| Crystal | Space group | System | Functional | Remark | Result | experimental value |
|---|---|---|---|---|---|---|
| AuCu I | - | - | PBEsol | without LO-TO splitting | top zone-centre optical mode 204 1/cm | - |
| SbAlN2 | #166 | - | BLYP | - | volume per atom 12.8 A^3/atom | - |
| SiSn | #187 | (0001) in-plane biaxial strain of +2.25%, no out-of-plane cell relaxation | PET-OMat-S (machine-learned potential) | - | energy difference ΔE with respect to the unstrained lattice 11.48 meV per atom; average of the two in-plane principal stresses (tension taken as positive) 2.799 GPa | - |
| InN | - | pressure: 10 GPa | PBEsol | - | volume per atom 14.4 A^3/atom | InN (P63mc) at ambient pressure: volume 15.39 Å³/atom (diffraction) |
| cubic LuH2 | - | +1.5% (001) biaxial strain | vdW-DF-cx | - | mean density of states in a window of roughly ±0.2 eV centred on E_F 0.194 states/eV per atom; mean magnitude of the group velocity on the Fermi surface 7.178 10⁵ m/s; energy difference ΔE with respect to the unstrained lattice 2.343 meV per atom; average of the two in-plane principal stresses (tension taken as positive) 2.379 GPa | - |
| antifluorite Li2S | - | - | HSE06@PBE | - | calculated minimum vertical band gap 5.401 eV | - |
| L12 Ni3Ge | - | - | PBEsol | - | formation energy per atom -0.35 eV atom⁻¹ | formation enthalpy -117 kJ/mol |
| ScInGaN3 | #156 | - | LAK | - | reciprocal of the direction-averaged inverse hole effective mass 0.688 m₀ | - |
| Sr2ZnN2 | #139 | +0.75% (001) biaxial strain | PBEsol | doubtful | reciprocal of the direction-averaged inverse hole effective mass 0.763 m₀ | - |
| zinc-blende ZnS | - | -0.8% (001) biaxial strain | rev-vdW-DF2 | - | volume per atom 19.7 A^3/atom | unstrained ZnS (F-43m): volume 19.84 Å³/atom (diffraction) |
| 2H-SnS2 | - | -1% (0001) biaxial strain | PBE+D3(BJ) | - | volume per atom 22.3 A^3/atom | - |
| Sr2NCl | #166 | - | PBEsol | - | bulk modulus 53 GPa | - |